Simulation summary

- SiTe$_{2}$ [I4/mcm], at 3 GPa: BEEF-vdW cell volume per atom 25.4 Å³ per atom
- ordered CaIn$_{0.8}$Al$_{0.2}$ [P4/mmm]: HSE06 cell volume per atom 28.2 Å³ per atom
- MnGaGe [P4/nmm], spins alternating (110) planes: r2SCAN cell volume per atom 16.2 Å³ per atom
- Ga$_{4}$P$_{3}$N [Pm$\bar{3}$m]: GFN1-xTB (tight binding) cell volume per atom 16.9 Å³ per atom
- Hf3TiP4 [P-6m2]: PBEsol cell volume per atom 16.9 Å³ per atom
- YHCl$_{2}$ [P6$_{3}$/mmc]: PET-MAD-S 1.6+D3(BJ) (machine-learned potential) cell volume per atom 19.7 Å³ per atom
- RbCrS2O8 [P-3]: vdW-DF2 cell volume per atom 14.5 Å³ per atom
- PdVTa$_{4}$ [Amm2], +3% uniaxial strain along [100]: MACE-MPA-0 (machine-learned potential) cell volume per atom 17.0 Å³ per atom
- PtCuNb$_{16}$ [Cmmm], +0.8% biaxial strain in the (010) plane: r2SCAN cell volume per atom 17.6 Å³ per atom
- NbCuS$_{3}$ [C2/m]: MACE-MPA-0 (machine-learned potential) cell volume per atom 20.5 Å³ per atom
- ScGaIn$_{4}$N$_{6}$ [Pmm2]: GFN1-xTB (tight binding) cell volume per atom 13.3 Å³ per atom
- C$_{4}$H$_{10}$Cl$_{2}$N$_{10}$Zn [C2/c], +3.6% biaxial strain in the (001) plane: rVV10 cell volume per atom 11.3 Å³ per atom; vs measured: unstrained C4H10Cl2N10Zn (C2/c): volume 11.06 Å³/atom (120 K, diffraction)
- Sc$_{2}$Ba$_{2}$O$_{5}$ [P4/mmm], at 3 GPa: PBEsol cell volume per atom 15.1 Å³ per atom
- MoSrPO$_{2}$ [P4/mmm], at 4 GPa: PET-MAD-S 1.6 (machine-learned potential) cell volume per atom 15.3 Å³ per atom
- PtRh$_{2}$V$_{3}$ [P4/mmm]: AM05 cell volume per atom 13.3 Å³ per atom
- Al$_{2}$Zr$_{2}$C$_{3}$ [C2/m]: OFR2 cell volume per atom 12.9 Å³ per atom
- TaAg$_{2}$LiSe$_{4}$ [I$\bar{4}$], -1.5% uniaxial strain along [100]: r2SCAN cell volume per atom 26.0 Å³ per atom
- InSbF$_{6}$ [C2/m], +3% uniaxial strain along [100]: HSE06 cell volume per atom 19.4 Å³ per atom
- KCsTeSe [P3m1]: PBEsol cell volume per atom 41.9 Å³ per atom
- SnTi$_{2}$HfS$_{8}$ [P3m1], at 2 GPa: MACE-MPA-0+D3(BJ) (machine-learned potential) cell volume per atom 19.6 Å³ per atom
- anatase-type ZrO$_{2}$: SevenNet-0 (machine-learned potential) cell volume per atom 14.9 Å³ per atom; vs measured: ZrO2 (P21/c): volume 11.72 Å³/atom (diffraction)
- Al$_{4}$Co$_{2}$RhRu [I4/mmm], -1.5% biaxial strain in the (001) plane: r2SCAN cell volume per atom 12.0 Å³ per atom
- CsCl-type PdMn: PET-OMat-S (machine-learned potential) (remark: not the ground state) cell volume per atom 15.2 Å³ per atom; vs measured: volume 15.63 Å³/atom (diffraction)
- ZnMg$_{5}$S$_{4}$Te$_{2}$ [P3m1]: HSE06 cell volume per atom 25.5 Å³ per atom